Simulation summary

La5Ni5Cu2 in C2/m, Y substituting for La (11-fold site), 1 in 15 | LDA | DOS near E$_F$ (about ±0.4 eV): 0.700 states/eV per atom
SiO$_2$ in C2/m, #12, P at the Si position (site 1 of 3), 1/12 substitution | BEEF-vdW | calculated largest energy gap near the Fermi level: 3.563 eV | calculated highest occupied to lowest unoccupied eigenvalue gap: 1.328 eV; vs lab value: undoped SiO2 (phase not stated): band gap 9.0 eV (indirect)
Cs$_2$SiH$_6$ in P-3m1, #164, neutral vacant Si site, pure-element reservoirs, 54-atom supercell | PBEsol | formation energy: 2.01 eV
Ti$_3$GaC in R-3m, #166, Pb at the Ga position, 1/7 substitution | r2SCAN+SOC | DOS near E$_F$ (about ±0.4 eV): 0.671 states/eV per atom
Cd$_2$HgTe$_3$ in C2, #5, neutral vacant Te site (4-fold site), 24 atoms/cell | r2SCAN | mean outward relaxation of the nearest neighbours around the defect: 0.326 Å | maximum host-atom displacement Δr$_{max}$: 0.973 Å
Zn2BiVO6 in P-1, Cd substituting for Bi, 1 in 4 | HSE06 | calculated largest energy gap near the Fermi level: 2.207 eV | calculated highest occupied to lowest unoccupied eigenvalue gap: 1.907 eV | net spin magnetic moment per cell: 1 Bohr magnetons | largest atomic spin magnetic moment: 0.844 Bohr magnetons; vs lab value: undoped Zn2BiVO6 (P-1): band gap 2.4 eV (powder, diffuse reflectance)
LiLa$_2$AuO$_2$Te$_2$ in P-4m2, #115 | PBEsol | calculated largest energy gap near the Fermi level: 1.285 eV | calculated highest occupied to lowest unoccupied eigenvalue gap: 1.285 eV
Ca$_3$LaAl$_8$ in R3m, #160 | r2SCAN | cell length a: 5.680 Å | lattice constant c: 27.74 Å
BSi$_2$P(110) slab in I-42d, #122, 15.8 Å slab | HSE06 | CBM depth below vacuum: 4.81 eV
TiNb12Al3 in Pmmm, neutral Al-on-Nb antisite (site 4 of 5), 32-atom cell | HISS | DOS near E$_F$ (about ±0.4 eV): 0.757 states/eV per atom
Zn$_5$S$_3$Se$_2$(100) slab in Imm2, #44, 3.9 Å slab | r2SCAN | average nearest-neighbour interatomic distance: 2.276 Å | slab thickness between the outermost nuclei: 2.753 Å | min. internuclear distance: 2.246 Å
InAl$_2$Sb$_3$(010) slab in Cc, #9, 13.3 Å slab | WC (remark: doubtful: it includes the strain energy of another functional's geometry) | surface energy: 0.53 J/m^2
CaPt5Sb in P-1, In substituting for Sb, 1 in 6 | PBEsol (remark: doubtful: the cells may differ in a second way, such as a distortion that only some of them made, so their differences needn't come from the stated change) | cell length a: 5.334 Å | length of lattice vector b: 5.281 Å | lattice constant c: 10.68 Å
UReB$_4$(010) slab in Cmmm, #65, 13.9 Å slab | PBEsol | DOS near E$_F$ (about ±0.2 eV): 0.694 states/eV per atom
TiAl6 in C2/m | HSE06 | DOS near E$_F$ (about ±0.4 eV): 0.481 states/eV per atom
La$_6$Al$_7$ in R-3m, #166, Y at the La position (16-fold site), 1/12 substitution | LDA | DOS near E$_F$ (about ±0.4 eV): 0.689 states/eV per atom